First-principles data

crystal	space group	theory	mean atomic volume [Å^3/atom]	experiment
Bi5MgLa3	P63/mcm	r²SCAN+rVV10	30.2	-
CuCa2BaF8	P-1	r²SCAN+U	14.9	-
NpPt3Rb2S6	Fmmm	r²SCAN+rVV10	24.4	-
NaCo5S8	C2/m	r2SCAN	15.8	-
MnHf6Si2	P-62m	r2SCAN	18.9	-
Ga4ScY	Immm	r2SCAN	19.7	-
CuSO4	P-42c	r2SCAN	12.8	CuSO4 (Pnma): volume = 11.30 Å³/atom (diffraction)
CuNi9Ti2	P4/mmm	r2SCAN	11.2	-
Co14FeGe	P4/mmm	r2SCAN	11.1	-
Al4NiY2Ge2	I4/mmm	r2SCAN	18.3	-
ZrRu3Al2	P4/mmm	r2SCAN	14.7	-
EuBa2B6O12	R-3	r2SCAN	13.2	-